First-principles data

crystal	space group	functional	volume per atom [Å^3/atom]	experimental value
Ti2AlC MAX phase	-	revPBE+D3	13	-
matlockite-type SrClF	P4/nmm	GGA-PBE	20	volume 19.74 Å³/atom (diffraction)